Simulation summary

## SrBr2·H2O (Pnma)
r²SCAN+rVV10 results
cell volume per atom: 18.5 Å3/atom

## L12-ordered Au3Cu, element: Au
r²SCAN, with a core hole results
average Au 4f7/2 core-electron binding energy (CEBE) in the core-hole approach: 84.10 eV
span of 4f7/2 XPS binding energies over all gold sites: 0.00 eV

## D022 TaPt3 (I4/mmm)
phonons alone in PBEsol, at 300 K results
electron MFP at 300 K: 12.3 nm

## ThB2P2O10 (Cc)
DFT-r2SCAN results
computed VBM–CBM gap: 5.65 eV

## Cr2GaTlO8 (C2/m)
DFT-r2SCAN results
computed VBM–CBM gap: 2.53 eV

## NbCaO2N (Cc)
DFT-HSE06 results
computed smallest direct gap: 3.41 eV

## Al2ZnIrRh2 (Amm2)
DFT-r2SCAN results
theoretical density: 10.79 g/cm^3
energy relative to the most stable decomposition products: 18 meV atom⁻¹
cohesive energy E_c: 5.37 eV/atom
DOS(E_F): 0.20 per eV per atom

## Cs6OSe2 (Fm-3m)
r²SCAN+rVV10 results
cell volume per atom: 37.0 Å3/atom

## CaLa4ON4 (R3m)
r²SCAN+rVV10 results
cell volume per atom: 17.7 Å3/atom

## CrBe2 (P63/mmc)
DFT-r2SCAN results
net spin moment: 0.00 μ_B/atom

## Ga2MgS4 (I-4)
r²SCAN+rVV10 results
theoretical density: 3.17 g/cm^3
energy relative to the most stable decomposition products: 13 meV atom⁻¹
cohesive energy E_c: 3.96 eV/atom

## AgFeS2 (I-42d)
DFT-HSE06 results
computed VBM–CBM gap: 1.88 eV
experimental value: AgFeS2 (I-42d): band gap = 0.88 eV (nanostructure, optical measurements on nanowire ensembles)

## NaLi3F4 (I4/mmm)
r²SCAN+U results
theoretical density: 2.70 g/cm^3

## CsCl-type TlMg
DFT-r2SCAN results
formation energy per atom: -0.03 eV/atom
experimental value: formation enthalpy = -12 kcal/mol, or -0.26 eV/atom (298 K)

## TaMg2TlO6 (R3)
DFT-r2SCAN results
m*_DOS,e: 0.52 m_e
minimum directional electron effective mass: 0.42 m_e
electron effective mass in the heaviest direction: 0.88 m_e
interband spacing to the next-higher band at the electron band edge: 3.24 eV
hole density-of-states effective mass: 3.83 m_e
m_h* along the lightest direction: 1.57 m_e

## LiPO3 (Cc)
r²SCAN+rVV10 results
theoretical density: 2.11 g/cm^3
cohesive energy E_c: 5.20 eV/atom
experimental value: LiPO3 (phase not stated): density = 2.55 g/cm³ (powder, 293 K)

## AlGaSiO4 (Pna2_1)
DFT-r2SCAN results
net spin moment: 0.00 μ_B/atom

## SnIn2ZnN4 (Pmn2_1)
DFT-r2SCAN results
LTC in the direction of easiest heat flow at 300 K from the phonon Boltzmann equation at the r2SCAN level: 48.76 W/m-K
Λ_50 at 300 K (phonon BTE, r2SCAN): 209.5 nm
r2SCAN-BTE orientationally averaged lattice thermal conductivity at 300 K in the isotopically pure limit: 50.43 W/m-K
4-phonon to total scattering rate ratio for heat-carrying modes (phonon BTE, r2SCAN, 300 K): 7 %

## PtKGe (Pnma)
DFT-r2SCAN results
hyperbolic bandwidth: 0.00 eV
C* value in CIELAB colour space: 6
L* colour parameter: 79
CIELAB a*: -1
b*: 6
minimum plasma frequency over polarization directions: 3.49 eV

## CaAgZn (Pnma)
DFT-r2SCAN results
solar absorptance α_s (flat surface): 27 %
LSPR quality factor −ε′/ε″ (λ = 350 nm): 1.19
reflectance (350 nm): 58 %
visible light transmission (VLT) at 10 nm film thickness: 31 %
absolute reflectance anisotropy between polarizations at 350 nm: 22 points
ratio of the second-largest to the largest principal plasma energy: 0.82

## Ca2Al3Si (R-3m)
DFT-r2SCAN results
cell volume per atom: 20.2 Å3/atom

## Cs2SiH6 (Fm-3m)
time-dependent LDA results
main EELS peak energy (TDDFT): 21.8 eV

## InPtV (F-43m)
DFT-PBE results
cell volume per atom: 19.3 Å3/atom

## SrSb3 (Fm-3m), wavelength: 532, thickness: 10
DFT-PBEsol results
C* value in CIELAB colour space: 7
solar absorptance α_s (flat surface): 28 %
visible light transmission (VLT) at 10 nm film thickness: 10 %
hyperbolic bandwidth: 0.00 eV
absolute reflectance anisotropy between polarizations at 532 nm: 0 points

## YSeBr (Pmmn)
r²SCAN+rVV10 results
electron band mass: 1.02 m_e

## OsGdH6 (R3m)
DFT-r2SCAN results
net spin moment: 0.00 μ_B/atom

## BiYTe3 (R3m)
optB86b-vdW results
cell volume per atom: 34.1 Å3/atom

## ordered Hf0.5Zr0.5O2 (I-4m2)
DFT-HSE06 results
computed smallest direct gap: 5.94 eV

## Si2SbH (Pnma)
r²SCAN+D4 results
cell volume per atom: 21.4 Å3/atom

## CaGeTe2 (Fd-3m)
r²SCAN+rVV10, averaged at 300 K results
average hole effective mass: 0.82 m_e

## HgCaO2 (R-3m), temperature: 300, bands: hse06, carriers: holes, doping: 19
strained cells' levels (r²SCAN, without spin-orbit coupling) results
hole deformation potential: 0.9 eV

## Tb2Mg3Si3O12 (I41/acd)
DFT-r2SCAN results
remark: without LO-TO splitting
highest Γ-point phonon frequency: 1017 cm⁻¹